Simulation summary

- GaIn2BN4 [Pm]: vdW-DF-cx theoretical lowest direct bandgap 0.498 eV
- nickel [Fm-3m]: DFT-PBEsol single-crystal elastic constant C12 182.4 GPa, single-crystal elastic constant C44 148.5 GPa, highest spin moment of any atom 0.653 Bohr magnetons, VRH Poisson's ratio 0.295, aggregate compressional wave velocity V_P 6.276 km/s, polycrystalline transverse sound velocity 3.382 km/s [experimental value: C12 = 150 GPa (10 MHz pulse-echo), C44 = 124 GPa (single crystal, resonant frequency in saturating field), ordered moment = 0.62 μB (for Ni, neutron scattering), Poisson's ratio = 0.31 (fcc), longitudinal speed of sound = 5608 m/s, or 5.608 km/s (293 K, unmagnetized, soft), transverse speed of sound = 3.13 km/s]